GGA-PBEsol run on antifluorite Mg2Si, biaxial ε_∥ = +0.5%, (110) plane (remark: without LO-TO splitting) finished: highest-frequency Γ mode without LO–TO splitting = 282 1/cm; vs experimental value: unstrained Mg2Si (Fm-3m): highest zone-centre phonon = 266.9 cm⁻¹ (300 K, infrared-active TO mode)
GGA-PBEsol run on B1 Ge1 Li1 O4 (I-4), pressure: 1.5 GPa (remark: without LO-TO splitting) finished: highest-frequency Γ mode without LO–TO splitting = 934 1/cm
PET-OMAD-S (machine-learned potential) run on Li1 Se2 Y1 (R-3m) (remark: without LO-TO splitting) finished: highest-frequency Γ mode without LO–TO splitting = 277 1/cm
PBEsol+D3(BJ) run on antifluorite Li2Te (Fm-3m) (remark: without LO-TO splitting) finished: highest-frequency Γ mode without LO–TO splitting = 333 1/cm
GGA-PBE run on Al2 Ta1 Zr1 (P4/mmm) (remark: without LO-TO splitting) finished: highest-frequency Γ mode without LO–TO splitting = 303 1/cm
PET-OMAD-S (machine-learned potential) run on hexagonal LiO (remark: without LO-TO splitting) finished: highest-frequency Γ mode without LO–TO splitting = 815 1/cm; vs experimental value: highest zone-centre phonon = 790 cm⁻¹ (powder, Raman)
GGA-PBEsol run on As1 Ga4 P3 (R3m) (remark: without LO-TO splitting) finished: highest-frequency Γ mode without LO–TO splitting = 374 1/cm
GGA-PBEsol run on VPdSi (P4/nmm) (remark: without LO-TO splitting) finished: highest-frequency Γ mode without LO–TO splitting = 481 1/cm
GGA-PBEsol run on Cd2ZnS3 (P3m1) (remark: without LO-TO splitting) finished: highest-frequency Γ mode without LO–TO splitting = 326 1/cm
PET-OMat-S (machine-learned potential) run on Ge3 Ti1 (I4/mmm), in the TiGa3 lattice (remark: without LO-TO splitting) finished: highest-frequency Γ mode without LO–TO splitting = 236 1/cm
GGA-PBEsol run on Al2 P1 Sb1 (P-4m2) (remark: without LO-TO splitting) finished: highest-frequency Γ mode without LO–TO splitting = 383 1/cm
PET-OMat-S (machine-learned potential) run on Ag1 Al1 Pt1 Ru1 (F-43m) (remark: without LO-TO splitting) finished: highest-frequency Γ mode without LO–TO splitting = 240 1/cm
GGA-PBEsol run on C2 Hf1 Nb1 (R-3m) (remark: without LO-TO splitting) finished: highest-frequency Γ mode without LO–TO splitting = 698 1/cm
GGA-PBEsol run on CaF2 (Fm-3m), at 4 GPa (remark: without LO-TO splitting) finished: highest-frequency Γ mode without LO–TO splitting = 342 1/cm; vs experimental value: CaF2 (fluorite, Fm-3m) at ambient pressure: highest zone-centre phonon = 323 cm⁻¹ (single crystal, 300 K, Raman spectroscopy)
GGA-PBEsol run on rhombohedral Al4C3, biaxial ε_∥ = -1.6%, (0001) plane (remark: without LO-TO splitting) finished: highest-frequency Γ mode without LO–TO splitting = 854 1/cm; vs experimental value: unstrained Al4C3 (R-3m): highest zone-centre phonon = 864.4 cm⁻¹ (powder, Raman)
PET-MAD-S 1.6 (machine-learned potential) run on Hf1 N2 Ti1 (P4/nmm) (remark: without LO-TO splitting) finished: highest-frequency Γ mode without LO–TO splitting = 599 1/cm
SevenNet-0 (machine-learned potential) run on Co2 P1 (Fm-3m) (remark: without LO-TO splitting) finished: highest-frequency Γ mode without LO–TO splitting = 341 1/cm
r²SCAN run on W3Ag (Pm-3m) (remark: without LO-TO splitting) finished: highest-frequency Γ mode without LO–TO splitting = 214 1/cm
GGA-PBEsol run on K1 O2 Tl1 (R-3m) (remark: without LO-TO splitting) finished: highest-frequency Γ mode without LO–TO splitting = 417 1/cm
GGA-PBEsol run on Cu1 Li2 Sb1 (F-43m), uniaxial strain ∥ [111]: -1% (remark: without LO-TO splitting) finished: highest-frequency Γ mode without LO–TO splitting = 379 1/cm
GGA-PBEsol run on L12 Ag3Mg (Pm-3m) (remark: without LO-TO splitting) finished: highest-frequency Γ mode without LO–TO splitting = 227 1/cm
PET-OMAD-S (machine-learned potential) run on Al1 N2 Ti1 (P-4m2) (remark: without LO-TO splitting) finished: highest-frequency Γ mode without LO–TO splitting = 652 1/cm
RPBE run on Cd1 S2 Zn1 (P-4m2), biaxial ε_∥ = -2.4%, (001) plane (remark: without LO-TO splitting) finished: highest-frequency Γ mode without LO–TO splitting = 292 1/cm
RPBE run on blue gold (AuIn2), biaxial ε_∥ = +1%, (111) plane (remark: without LO-TO splitting) finished: highest-frequency Γ mode without LO–TO splitting = 109 1/cm
GGA-PBEsol run on SiSn (P63mc) (remark: without LO-TO splitting) finished: highest-frequency Γ mode without LO–TO splitting = 344 1/cm
GGA-PBEsol run on Ag1 Al5 (P2/m) (remark: without LO-TO splitting) finished: highest-frequency Γ mode without LO–TO splitting = 332 1/cm
GGA-PBEsol run on Ge1 Hf1 Si1 Ti1 (Cmm2) (remark: without LO-TO splitting) finished: highest-frequency Γ mode without LO–TO splitting = 351 1/cm
r²SCAN run on C2 Re1 (P63/mmc) (remark: without LO-TO splitting) finished: highest-frequency Γ mode without LO–TO splitting = 612 1/cm
GGA-PBEsol run on half-Heusler LiZnAs (F-43m), pressure: 16 GPa (remark: without LO-TO splitting) finished: highest-frequency Γ mode without LO–TO splitting = 436 1/cm
GGA-PBE run on kotulskite (PdTe) (P63/mmc), pressure: 3 GPa (remark: without LO-TO splitting) finished: highest-frequency Γ mode without LO–TO splitting = 180 1/cm
r²SCAN run on Al1 Cu1 Ti2 (P4/mmm) (remark: without LO-TO splitting) finished: highest-frequency Γ mode without LO–TO splitting = 320 1/cm
GGA-PBEsol run on BaS3 (P-421m) (remark: without LO-TO splitting) finished: highest-frequency Γ mode without LO–TO splitting = 456 1/cm